## monoclinic silicon(IV) selenide (#14)
r2SCAN meta-GGA results
volume: 26.7 Å³ per atom
experiment: SiSe2 (Ibam): volume = 28.28 Å³/atom (diffraction)

## hexagonal cesium silver gold sulfide (Cs$_2$AgAuS$_2$) (#187), P-6m2 ordering, 0% unlike pairs
GGA-PBEsol results
lattice constant a: 4.307 Å
lattice constant c: 10.49 Å
density: 6.254 g/cm³
mean distance to the nearest neighbour: 2.859 Å

## orthorhombic vanadium chromium boride (VCrB$_2$) (#38), +2.25% isotropic strain within the (001) plane
PET-OMAD-S (machine-learned potential) results
energy relative to the unstrained cell: 15.41 meV/atom
mean in-plane stress, positive in tension: 12.36 GPa

## rhombohedral intermetallic Hf$_4$Co$_2$Cu (#166), uniaxial strain ∥ [0001]: -2.4%
r2SCAN meta-GGA results
density of states within about 0.2 eV of the Fermi level: 0.902 states/eV per atom
energy relative to the unstrained cell: 3.555 meV/atom
uniaxial stress, positive in tension: -2.888 GPa

## cubic calcium indium bromide (CaInBr$_6$) (#225)
DFT-LDA results
Poisson's ratio (Hill average): 0.383

## KBaSb (F-43m)
r2SCAN meta-GGA results
bulk modulus: 21 GPa

## coesite (silicon(IV) oxide) (#15), +0.8% isotropic strain within the (010) plane
HSE06 hybrid DFT results
calculated band gap: 7.62 eV
experiment: unstrained SiO2 (hexagonal, P3121): band gap = 8.9 eV (direct)

## orthorhombic cesium potassium palladium selenide (CsKPdSe$_2$) (#44)
MACE-MPA-0 (machine-learned potential) results
volume: 31.4 Å³ per atom

## rhombohedral Zr$_6$CSn (#148)
r2SCAN+SOC results
formation energy: -0.44 eV per atom

## monoclinic HfZrTi$_2$Se$_2$Te$_6$ (#6)
MVS results
density of states within about 0.4 eV of the Fermi level: 0.345 states/eV per atom

## tetragonal intermetallic Ru$_4$CuPt$_3$Al$_8$ (#139)
GGA-PBEsol results
formation energy: -0.82 eV per atom

## rhombohedral C$_4$Cl$_3$CoO$_4$Si (#146), uniaxial strain ∥ [11-20]: +0.75%
CHGNet 0.3.0+D3(BJ) (machine-learned potential) results
volume: 18.8 Å³ per atom

## tetragonal magnesium zinc copper nitride (MgZnCu$_2$N) (#123)
r2SCAN meta-GGA results
density of states within about 0.4 eV of the Fermi level: 0.319 states/eV per atom

## tetragonal intermetallic Ti$_8$Re (#139)
r2SCAN meta-GGA results
density of states within about 0.2 eV of the Fermi level: 1.777 states/eV per atom

## TaPtS2Se2 (P2/m), at 2 GPa
rev-vdW-DF2 results
density of states within about 0.2 eV of the Fermi level: 0.561 states/eV per atom

## rhombohedral aluminum germanide (Al$_6$Ge$_5$) (#167)
GGA-PBEsol results
calculated smallest direct gap: 0.695 eV